Compound; Space group; Case; Theory; Remark; Result; experimental value
Ni3ZnO4; No. 166; aluminum on the nickel site, 1/12 substitution; DFT (PBEsol); -; "lattice constant a 5.888 Å; lattice constant c 7.193 Å; mean distance from the doped site to its 6 nearest neighbours 1.940 Å; change in volume per atom 0.298 %"; -
NbTiB2; No. 31; -; DFT (PBE); -; "lattice constant a 3.092 Å; lattice constant b 6.150 Å; lattice constant c 4.666 Å; density 6.078 g/cm³; mean distance to the nearest neighbour 2.103 Å; shortest distance between two atoms 1.824 Å"; -
AlIn6As4Sb3; No. 44; -; DFT-LDA; -; "lattice constant a 4.370 Å; lattice constant b 4.384 Å; lattice constant c 42.85 Å"; -
InGaN2; P3m1; Hg substituting for In, 1 in 9; DFT (PBE); -; "lattice constant a 3.389 Å; lattice constant c 5.613 Å; mean distance from the doped site to its 4 nearest neighbours 2.259 Å; change in volume per atom 0.408 %"; -
monoclinic ZrO2; -; -; DFT (PBE); -; "lattice constant a 5.190 Å; lattice constant b 5.243 Å; lattice constant c 5.379 Å"; a = 5.147, b = 5.205, c = 5.319 Å (powder XRD, on the paper's own axes)
FeSe; No. 129; -; rev-vdW-DF2; doubtful: a missing or small moment may come from starting with too little spin, or none; "lattice constant a 3.643 Å; lattice constant c 5.472 Å"; a = 3.78, c = 5.53 Å (B10)
Zr3CN2; No. 164; scandium on the zirconium site (next to 6 N), 1/12 substitution; DFT (PBEsol); -; "lattice constant a 3.250 Å; lattice constant c 7.933 Å; mean distance from the doped site to its 6 nearest neighbours 2.266 Å; change in volume per atom -0.409 %"; -
Zn2MgO3; No. 36; -; DFT (PBE); -; "lattice constant a 3.296 Å; lattice constant b 17.03 Å; lattice constant c 5.249 Å"; -
ZnY2S4; No. 227; -; r2SCAN meta-GGA; -; lattice constant a 10.97 Å; -
CdInAlO4; R3m; Ge substituting for Al, 1 in 4; DFT (PBEsol); -; "lattice constant a 3.336 Å; lattice constant c 27.16 Å; mean distance from the doped site to its 5 nearest neighbours 1.882 Å; change in volume per atom 1.548 %"; -
Pt2Al3; P-3m1; Ga substituting for Al (11-fold site), under -0.8% of biaxial strain in the (0001) plane, 1 in 27; DFT (PBEsol); -; "lattice constant a 4.174 Å; lattice constant c 5.212 Å; mean distance from the doped site to its 11 nearest neighbours 2.799 Å; change in volume per atom 0.026 %"; -
rock-salt ZrN; -; -; DFT (PBEsol); -; lattice constant a 4.554 Å; a = 4.56 Å (cubic, 298 K)